Calculated properties

rhombohedral Al2GaO6Sc (No. 146), +2% biaxial strain in the (0001) plane, other dimensions held | DFT-PBEsol | computed band gap: 4.11 eV
tetragonal AsMnV (No. 129) | DFT-r2SCAN (remark: doubtful: it relaxed to a cell whose proportions differ from the given one's by over 8%) | volume: 13.3 Å³ per atom [experiment: volume 14.97 Å³/atom (diffraction)]